1. Pb6CdSe7 (I4/mmm), under biaxial strain of +1% in the (110) plane: hybrid DFT (HSE06) lattice constant a 4.361 Å, lattice constant c 43.01 Å, density 7.750 g/cm³, mean distance to the nearest neighbour 2.918 Å, shortest distance from Cd to its first shell of neighbours 2.760 Å, longest distance from Cd to its first shell of neighbours 3.101 Å
2. Ti3Rh (Fm-3m): hybrid DFT (HSE06) (remark: not the ground state; doubtful: the cells may be in different spin or electronic states, so their differences needn't come from the stated change) density of states within about 0.2 eV of the Fermi level 0.312 states/eV per atom
3. TiVMo2O6 (R3): PET-OMat-S (machine-learned potential) (remark: doubtful: the cell is unstable against strain in DFT) shear modulus (Hill average) 68.96 GPa, Young's modulus (Hill average) 181.6 GPa, elastic constant C11 255.3 GPa, elastic constant C12 124.8 GPa, elastic constant C13 126.6 GPa, elastic constant C33 221.2 GPa
4. RbBaAgVSe4 (I-4): PET-OMat-S (machine-learned potential) volume 31.0 Å³ per atom
5. AgInSe2 (Pmn21): DFT (PBEsol) density of states within about 0.4 eV of the Fermi level 0.101 states/eV per atom, shear modulus (Hill average) 12.53 GPa, Young's modulus (Hill average) 34.72 GPa, highest zone-centre vibration of the computed cell 231.2 cm⁻¹, Poisson's ratio (Hill average) 0.386, longitudinal speed of sound in a polycrystal 3.423 km/s; vs expt.: AgInSe2 (I-42d): longitudinal speed of sound 3.3 km/s (by ultrasonic resonance interference, on a polycrystal)
6. La2CuAgPt4Zn4 (P2/m): SevenNet-0 (machine-learned potential) volume 18.4 Å³ per atom
7. Pd2SSe (P-4m2): DFT (r2SCAN) bulk modulus 100 GPa
8. MgCN2 (R-3m), -1% [11-20] uniaxial strain: DFT (PBEsol) (remark: without LO-TO splitting) highest zone-center phonon 2149 cm⁻¹
9. BaMnSO (P21/m), under biaxial strain of -1% in the (010) plane: hybrid DFT (HSE06) magnetic moment 0.00 μB per atom
10. Ti4InC2Se (P-6m2): hybrid DFT (HSE06) theoretical band gap 0.00 eV
11. Hf3MoC2Si2 (P3m1): PET-OMat-S (machine-learned potential) shear modulus (Hill average) 105.0 GPa, Young's modulus (Hill average) 262.7 GPa, elastic constant C11 279.6 GPa, elastic constant C12 103.3 GPa, elastic constant C13 127.6 GPa, elastic constant C33 317.4 GPa
12. Ca2Pt3Rh (R-3m): DFT (PBEsol) volume 18.0 Å³ per atom
13. B2 MgLa (Pm-3m): DFT (PBEsol) density of states within about 0.2 eV of the Fermi level 1.014 states/eV per atom, mean Fermi velocity 3.729 10⁵ m/s, Drude plasma energy (mean over directions) 3.809 eV, resistivity times mean free path, ρλ (mean over directions) 14.47 10⁻¹⁶ Ω m²
14. Ti2VNi (P4/mmm): PET-OMat-S (machine-learned potential) volume 14.3 Å³ per atom
15. SrRuTeO6 (P312), -0.8% uniaxial strain along [0001]: hybrid DFT (HSE06) magnetic moment 0.22 μB per atom
16. Na2In2SiGe3O12 (P1): DFT (PBEsol) formation energy -1.93 eV per atom